First-principles data

According to DFT (PBE), zincite (ZnO) (remark: without LO-TO splitting) has a top optical phonon of 511 cm⁻¹. Experimentally, it has a highest zone-centre phonon of 551.7 cm⁻¹ (single crystal, 10 K, inelastic neutron scattering).
According to PBEsol+D3(BJ), wurtzite CdSe in #186 (-0.5% strain applied along the [0001] axis) (remark: without LO-TO splitting) has a top optical phonon of 202 cm⁻¹.
According to PBE+D3(BJ), MgPbO2 in #99 (remark: without LO-TO splitting) has a top optical phonon of 552 cm⁻¹.
At the GFN1-xTB (tight binding) level, Mo3SnS4Se4 in #25 (remark: doubtful: it relaxed to a cell whose proportions differ from the given one's by over 8%; without LO-TO splitting) shows a top optical phonon of 362 cm⁻¹.
At the GFN1-xTB (tight binding) level, Ti4S5Se3 in #156 (remark: doubtful: it relaxed to a cell whose proportions differ from the given one's by over 8%; without LO-TO splitting) shows a top optical phonon of 344 cm⁻¹.
According to PET-OMat-S (machine-learned potential), Fe3Pd in P-3m1 (remark: without LO-TO splitting) has a top optical phonon of 271 cm⁻¹.
According to DFT (PBE), orthorhombic LiInS2 (applied [100]–[010] shear of +1.5%) (remark: without LO-TO splitting) has a top optical phonon of 361 cm⁻¹. As measured, LiInS2 (Pna21) has a highest zone-centre phonon of 400 cm⁻¹ (at room temperature, by infrared reflectivity, on a single crystal).
According to MACE-MPA-0 (machine-learned potential), Sr2MgReSe6 in #225 (remark: without LO-TO splitting) has a top optical phonon of 255 cm⁻¹.
According to MACE-MPA-0 (machine-learned potential), GeSi13 in #160 (remark: without LO-TO splitting) has a top optical phonon of 420 cm⁻¹.
At the EAM (force field) level, Pt3NiAl4 in #146 (biaxial ε_∥ = +0.5%, (0001) plane) (remark: without LO-TO splitting) shows a top optical phonon of 317 cm⁻¹.
According to MEAM (force field), B2 CuPd in Pm-3m (remark: without LO-TO splitting) has a top optical phonon of 176 cm⁻¹.
According to Stillinger-Weber (force field), CdHgZnTe3 in #156 (remark: without LO-TO splitting) has a top optical phonon of 263 cm⁻¹.